When rhombohedral lanthanum gallium oxide (-1.5% biaxial strain in the (0001) plane) is calculated with r2SCAN meta-GGA, the calculated smallest direct gap is 4.971 eV. When unstrained LaGaO3 (Pnma) is measured, the band gap is 4.4 eV.

We ran DFT (PBEsol) on ZrSnC2 [P-4m2] (remark: without LO-TO splitting) and found that its highest optical phonon frequency at Γ is 651 cm⁻¹.

We ran PET-MAD-S 1.6 (machine-learned potential) on orthorhombic VMoC2 [Pmma, orthorhombic] and found that its min. optical phonon freq. at Γ (imag. as negative) is 164.9 cm⁻¹.

When ScInGaN3 [P3m1] (-2.4% biaxial strain in the (10-10) plane, other dimensions held) is calculated with DFT (PBEsol), the average nearest-neighbor distance is 2.159 Å, the shortest In–X distance (X in the first shell) is 2.248 Å and the longest In bond length in the first coordination shell is 2.271 Å.

When trigonal AgNi2Co3 [P-3m1, trigonal] is calculated with DFT (PBE), the V/N is 12.1 Å^3/atom.

We ran DFT (PBEsol) on monoclinic Cu2AgNi [P2, monoclinic] (+1.5% biaxial strain in the (001) plane) and found that its cell parameter a is 4.519 Å, its length of lattice vector b is 5.360 Å, its lattice parameter c is 4.433 Å, its ρ is 9.607 g/cc, its average nearest-neighbor distance is 2.582 Å and its shortest Cu–X distance (X in the first shell) is 2.567 Å.

When tetragonal barium copper sulfide fluoride (BaCuSF) [P4/nmm, tetragonal] is calculated with PBE0, the calculated smallest direct gap is 3.420 eV. As measured, it has a band gap of 3.2 eV (optical measurement).

We ran DFT (PBE) on ZrMoC [P31m] and found that its average DOS within approximately ±0.2 eV of the Fermi level is 0.615 states/eV per atom.

When orthorhombic ordered Cd0.75Mg0.25S0.5Se0.5 [Cmm2, orthorhombic] is calculated with PET-OMat-S (machine-learned potential), the V/N is 27.2 Å^3/atom.

We ran DFT (PBEsol) on AlSb [P63/mmc] and found that its ρ is 4.403 g/cc, its average nearest-neighbor distance is 2.696 Å, its cell parameter a is 4.670 Å, its lattice parameter c is 5.941 Å and its average Sb-site bond length (5 nearest neighbors) is 2.806 Å. In the lab, AlSb (F-43m) shows a density of 4.18 g/cm³ (solid at its melting point).

We ran MACE-MPA-0 (machine-learned potential) on trigonal ordered Hg0.5Cd0.5Se [P3m1, trigonal] and found that its formation energy is -0.43 eV per atom.

When rhombohedral calcium carbodiimide (CaCN2) [R-3m, rhombohedral] is calculated with GW (G0W0 from PBE), the calculated smallest direct gap is 6.104 eV.

When V4CN3 [Cmmm] (on the lattice of Nb4CN3) is calculated with DFT (PBEsol), the average DOS within approximately ±0.2 eV of the Fermi level is 0.938 states/eV per atom.

We ran DFT (PBEsol) on Ag2Cd [I4/mmm] and found that its cell parameter a is 3.386 Å, its lattice parameter c is 9.248 Å, its ρ is 10.28 g/cc, its average nearest-neighbor distance is 2.838 Å, its shortest Cd–X distance (X in the first shell) is 2.857 Å and its longest Cd bond length in the first coordination shell is 3.386 Å.

When Sr2ScTaO6 [Amm2] is calculated with DFT (PBE), the calculated energy band gap is 1.46 eV.

When tetragonal Bi2Mg4Se [P4/mmm, tetragonal] is calculated with DFT-LDA, the V/N is 27.0 Å^3/atom.

When defect chalcopyrite mercury gallium sulfide [I-4, tetragonal] is calculated with r2SCAN meta-GGA (remark: doubtful: it includes the strain energy of another functional's geometry), the formation energy is -0.67 eV per atom.

We ran DFT (PBEsol) on layered hexagonal aluminium nitride [P63/mmc, hexagonal] and found that its calculated energy band gap is 3.36 eV. Experiment gives AlN (2H, P63mc) a band gap of 6.2 eV (direct).

When trigonal Nb2BiSbS4 [P-3m1, trigonal] is calculated with PET-OMAD-S (machine-learned potential), the c44 is 6.84 GPa and the Poisson's ratio νH in the Hill approximation is 0.367.

When In2GaSb2As [Cm] is calculated with revPBE+D3(BJ), the V/N is 30.4 Å^3/atom.

When hexagonal ordered Mo0.5W0.5N [P-6m2, hexagonal] is calculated with revTPSS, the average DOS within approximately ±0.2 eV of the Fermi level is 0.525 states/eV per atom.

When monoclinic CdPbS2 [Cm, monoclinic] (on the lattice of PbCdSe2) is calculated with rev-vdW-DF2, the electron band mass is 0.60 mₑ.

We ran r2SCAN+D3(BJ) on orthorhombic tridymite (silicon(IV) oxide) [C2221, orthorhombic] (+4.5% uniaxial strain along [010]) (remark: without LO-TO splitting) and found that its highest optical phonon frequency at Γ is 1257 cm⁻¹. In the lab, unstrained SiO2 (P42/mnm) shows a highest zone-centre phonon of 966.2 cm⁻¹ (Raman).

We ran PET-OMAD-S (machine-learned potential) on C15 Al2Ca [Fd-3m, cubic] (+1% biaxial strain in the (001) plane) and found that its V/N is 21.2 Å^3/atom. Measurements on unstrained Al2Ca (Fd-3m) find a volume of 21.49 Å³/atom (diffraction).

We ran r2SCAN+SOC on SnSi7C8 [P3m1] (-2.4% biaxial strain in the (0001) plane) and found that its electron band mass is 0.39 mₑ.

We ran RPBE on rhombohedral lithium indium disulfide (LiInS2) [R3m, rhombohedral] and found that its electron band mass is 0.21 mₑ.

We ran rev-vdW-DF2 on monoclinic WSnS4 [P2/m, monoclinic] (at 1 GPa) and found that its V/N is 20.5 Å^3/atom.

When monoclinic MnCdS2 [Cm, monoclinic] is calculated with r2SCAN0, the calculated energy band gap is 3.89 eV. In experiments on Mn0.5Cd0.5S (alloy), the optical gap is 2.24 eV (powder, direct-gap plot, (αhν)^2, diffuse reflectance Tauc plot).

We ran DFT (PBE) on rhombohedral ordered Al1.5Ga0.5S3 [R3, rhombohedral] (+1.5% uniaxial strain along [0001]) and found that its average transverse strain is -0.309 %.

We ran PET-OMat-S (machine-learned potential) on cobalt(II) aluminate spinel (+1.2% biaxial strain in the (001) plane) and found that its E_strain is 2.008 meV/atom and its avg. in-plane stress (+ = tension) is 2.697 GPa.

We ran PBE+U on CuCo5O8 [R-3m] and found that its largest local spin magnetic moment μ_spin is 2.600 μB.

When trigonal Hg6S2Se3Te [P3m1, trigonal] is calculated with DFT-LDA, the bulk modulus B0 is 57 GPa.